Computed values

GaAl₂AsSb₂ (#8) by LDA -> m_h* (harmonic average over directions) 0.156 m0
L21 HfAu₂In by PBEsol (remark: doubtful) -> mean magnitude of the group velocity on the Fermi surface 8.109 10⁵ m/s
GaAlP2 (P-4m2) by AM05 (remark: doubtful) -> electron effective mass m* 0.34 m0
dibarium nitride (#166) by PBEsol -> mean atomic volume 33 Å³ per atom [measured: volume = 35.03 Å³/atom (293 K, diffraction)]
magnesite (magnesium carbonate) by PBEsol -> C13 60.97 GPa, C33 150.3 GPa, C44 56.17 GPa, ν_H 0.253, polycrystalline P-wave velocity 8.214 km/s, speed of sound (shear waves, polycrystal) 4.724 km/s [measured: C13 = 58.8 GPa (magnesite), C33 = 156 GPa (magnesite), C44 = 54.8 GPa (magnesite, 298 K), Poisson's ratio = 0.251 (calcite type, 298 K, Hill average from measured single-crystal stiffnesses, ultrasonic pulse), longitudinal speed of sound = 8.241 km/s (calcite type, 298 K, Hill average of single-crystal stiffnesses, ultrasonic pulse), transverse speed of sound = 4.75 km/s (magnesite)]
rutile MgF2 (P42/mnm), -1% uniaxial strain along [001] by PBE -> m_h* (harmonic average over directions) 3.001 m0
GaAl2AsP2 (P3m1) by PET-OMat-S+D3(BJ) (machine-learned potential) -> E_f -0.5 eV per atom
YLuNi₂Sb₂ (#115) by PET-OMAD-S (machine-learned potential) -> bulk modulus B 101 GPa
platinum (#225), +4.5% uniaxial strain along [110], other dimensions held by GFN1-xTB (tight binding) -> strain energy 17.01 meV atom⁻¹, longitudinal stress in uniaxial tension (+) or compression (−) 6.439 GPa
PdCd (P4/mmm) by PBEsol -> electronic density of states near the Fermi level (within about 0.2 eV) 0.243 states/eV per atom, mean magnitude of the group velocity on the Fermi surface 11.14 10⁵ m/s, shear modulus (VRH average) 45.67 GPa, Young's modulus E in the Hill approximation 123.5 GPa, C11 189.6 GPa, C12 95.15 GPa
In₃BP₄ (#215) by BLYP -> m_h* (harmonic average over directions) 0.525 m0, formation energy referenced to the F-43m phases of InP and BP 214.3 meV atom⁻¹
TiAu₂Al (#225) by LDA -> electronic density of states near the Fermi level (within about 0.2 eV) 0.579 states/eV per atom
α-hafnium, at 4.5 GPa by MS2 -> mean atomic volume 21 Å³ per atom [measured: Hf (P63/mmc) at ambient pressure: volume = 22.38 Å³/atom (diffraction)]
rock-salt BaTe (Fm-3m), -1% biaxial strain in the (001) plane by PBEsol -> bulk modulus B 35 GPa [measured: unstrained BaTe (Fm-3m): bulk modulus = 34.1 GPa (298 K, isothermal)]
TaV₂CN₂ (#156) by PBEsol -> lowest zone-center optical phonon frequency (negative if imaginary) 161.9 1/cm, 300 K lattice-scattering resistivity in the basal plane 15.92 μΩ·cm, c-axis ρ_e-ph at 300 K 128.4 μΩ·cm, electron-phonon coupling parameter 0.277, mean free path l_e of conduction electrons at 300 K 6.098 nm
lutetium (#194), at 4 GPa by PBEsol (remark: doubtful) -> mean magnitude of the group velocity on the Fermi surface 3.246 10⁵ m/s
MgAl2O4 spinel (Fd-3m), at 3 GPa by rigid-ion Morse (force field) -> mean atomic volume 9 Å³ per atom [measured: MgAl2O4 (Fd-3m) at ambient pressure: volume = 9.45 Å³/atom (diffraction)]
CoNiGe₂ (#123) by PET-OMat-S (machine-learned potential) -> E_f 0.0 eV per atom
L12 LuPt₃ (#221) by PET-OMat-S (machine-learned potential) (remark: without LO-TO splitting) -> highest optical phonon frequency at Γ 159 1/cm
GaBP2 (P-4m2), -1.5% biaxial strain in the (001) plane, other dimensions held by B3PW91 -> computed direct band gap 1.901 eV
calcium magnesium nitride (#164) by PBEsol -> crystal density 2.976 g/cm³, ⟨d_NN⟩ 2.209 angstrom, unit-cell parameter a 3.528 angstrom, c-axis length 6.043 angstrom, ⟨d⟩ from the N site to its 7 NNs 2.341 angstrom [measured: a = 3.54, c = 6.091 Å]
hexagonal PtSn, -1.2% biaxial strain in the (0001) plane by PBE -> electronic density of states near the Fermi level (within about 0.2 eV) 0.363 states/eV per atom, mean magnitude of the group velocity on the Fermi surface 9.579 10⁵ m/s, strain energy 4.387 meV atom⁻¹, mean in-plane stress (negative in compression) -2.855 GPa
rhombohedral barium titanate (#160), at 7.5 GPa by PBEsol -> unit-cell parameter a 5.548 angstrom, c-axis length 6.798 angstrom, crystal density 6.409 g/cm³, ⟨d_NN⟩ 2.084 angstrom, largest Ti–ligand distance in the first coordination shell 2.007 angstrom, ΔV/V_0 -4.792 % [measured: BaTiO3 (R3m) at ambient pressure: a = 5.655, c = 6.953 Å (diffraction); BaTiO3 (tetragonal perovskite, P4mm) at ambient pressure: density = 6.016 g/cm³ (ceramic, X-ray (theoretical) density from measured unit cell volume, X-ray diffraction)]
SrHgO2 (R-3m) by r²SCAN -> mean atomic volume 20 Å³ per atom [measured: SrHgO2 (P3221): volume = 20.14 Å³/atom (diffraction)]
ordered In₀.₂₅Sc₀.₂₅Al₀.₅N (#166) by PBEsol -> Θ_D (elastic) 787.7 K
Cd₂HgSe₃ (#119) by PBEsol (remark: without LO-TO splitting) -> highest optical phonon frequency at Γ 183 1/cm
TiRu (Pm-3m), on the lattice of ZrRu by r²SCAN -> computed E_g 0.0 eV [measured: unstrained TiRu (B2, Pm-3m): band gap = 0 eV (a metal, no gap)]
In₂AlP₂As (#119) by PET-OMat-S (machine-learned potential) -> C44 42.57 GPa, ν_H 0.274, Vickers hardness (empirical model) 4.973 GPa, polycrystalline P-wave velocity 4.962 km/s, speed of sound (shear waves, polycrystal) 2.767 km/s, Θ_D (elastic) 312.4 K
rutile tin dioxide, +3% biaxial strain in the (001) plane by revPBE+D3(BJ) -> strain energy 16.40 meV atom⁻¹, mean in-plane stress (negative in compression) 6.535 GPa
strontium (#225) by PBEsol -> mean atomic volume 52 Å³ per atom [measured: volume = 56.32 Å³/atom (diffraction)]
Li3Sb (Fm-3m) by PBEsol -> shear modulus (VRH average) 27.88 GPa, Young's modulus E in the Hill approximation 65.68 GPa, C11 48.84 GPa, C12 26.55 GPa, C44 50.61 GPa
TaMo (#65) by r²SCAN -> electronic density of states near the Fermi level (within about 0.2 eV) 0.688 states/eV per atom, mean magnitude of the group velocity on the Fermi surface 6.769 10⁵ m/s, Drude plasma energy ħω_p averaged over directions 7.900 eV, bulk resistivity × MFP, directional mean 6.412 10⁻¹⁶ Ω m²